DFT results

With DFT-PBE, we obtain for the (11-20) surface of Cd2Be2S3Te [P3m1] (9.8 Å film) a theoretical direct band gap of 1.387 eV.
With DFT-PBEsol, we obtain for Mg₃ZnO₄ [Pm3̄m] a direction-averaged optical dielectric constant of 3.713, a directionally averaged long-wavelength refractive index of 1.927 and a birefringence n∥ − n⊥ relative to the optic axis of 0.000.
Calculations on the (010) surface of LuScAlN3 [Imm2] (6.8 Å film) with PET-OMAD-S (machine-learned potential) yield a γ_surf of 1.01 J/m^2.
With PBE0@PBE, we obtain for a 3C-SiC(110) slab [F4̄3m] (H-passivated thin film, t = 9.2 Å) an electron affinity of 2.45 eV.
Calculations on B₆P₅N [P31m] with GFN1-xTB (tight binding) yield a K0 of 187 GPa.
Calculations on an α-NaFeO2-type SrHfN₂(112̄0) slab (9.9 Å thick film) with PW91 yield a theoretical direct band gap of 0.736 eV.
Calculations on a freestanding sheet of AlSe [C2/m] (2-layer slab) with rev-vdW-DF2 yield an electron affinity of 3.72 eV.
Calculations on NbWS2Te2 [P-6m2] with rSCAN (remark: doubtful: it includes the strain energy of another functional's geometry) yield an enthalpy of formation of -0.60 eV/atom.
With PBE+D3(BJ), we obtain for a freestanding sheet of alpha-V₂O₅ (2-layer slab) an energy of cleavage of 0.42 J/m^2.
Calculations on a neutral scandium antisite on the indium site in Sc₂InN₃ [Immm] (30-atom host supercell, chemical potentials taken from the elemental phases) with DFT-PBE yield an energy of formation of -4.68 eV.
With DFT-PBEsol, we obtain for a PtCu₃(110) slab [Pmmm] (4.3 Å thick film) (remark: doubtful) a mean density of states in a window of roughly ±0.2 eV centred on EF of 0.534 states/eV per atom.
Calculations on the (100) surface of TiIrO4 [I-4m2] (7.7 Å film) with SevenNet-0 (machine-learned potential) yield a γ_surf of 0.59 J/m^2.
With HSE06@PBE, we obtain for the (110) surface of MgHfN2 [I-42d] (3.4 Å film) a theoretical VBM–CBM gap of 2.36 eV.
With PBE0@PBE, we obtain for a sheet of Hf2ZrSe6 [P-31m] (3 layers) a theoretical direct band gap of 2.723 eV.
Calculations on Cd₂MnS₃ [P3m1] with mBJ (remark: not the ground state) yield a maximum atom-resolved spin moment of 4.334 μ_B.
Calculations on the (100) surface of Ti2SiGe [C2/m] (6.5 Å film) with DFT-PBE yield a mean density of states in a window of roughly ±0.2 eV centred on EF of 0.686 states/eV per atom.
Calculations on Be4Se3S [P-43m] with HSE06@PBE yield a theoretical largest energy gap near the Fermi level of 3.469 eV and a theoretical highest occupied to lowest unoccupied eigenvalue gap of 3.469 eV.
With DFT (r2SCAN), we obtain for an AlAs(110) slab (6.0 Å thick film) (remark: doubtful: it includes the strain energy of another functional's geometry) a γ_surf of 0.92 J/m^2.
Calculations on an AuAlS₃(010) slab [Cc] (22.5 Å thick film) with HSE06@PBE (remark: doubtful: the step to a band edge, which was taken from another method's bands, may not hold here) yield a theoretical VBM–CBM gap of 1.03 eV.
Calculations on WTaSeTe₃ [Pm] with DFT (r2SCAN) (remark: doubtful: it includes the strain energy of another functional's geometry) yield an enthalpy of formation of -0.31 eV/atom.
With DFT-PBE, we obtain for a freestanding sheet of TaS₂ (remark: doubtful) a mean density of states in a window of roughly ±0.4 eV centred on EF of 0.595 states/eV per atom.
Measurements on AlCo (Pm-3m) find a Debye temperature of 630 K (calorimetric, adiabatic low-temperature calorimetry). With DFT-PBEsol, we obtain for B2 AlCo [Pm-3m] an elastic-constant Debye temperature TD of 636.5 K.
With vdW-DF-C09, we obtain for the (110) surface of L10 NiPt [P4/mmm] (7.6 Å film) a work function of 5.16 eV.
With hybrid DFT (HSE06), we obtain for GeSn₃Si₂N₈ [C2] a theoretical largest energy gap near the Fermi level of 2.413 eV and a theoretical highest occupied to lowest unoccupied eigenvalue gap of 2.413 eV.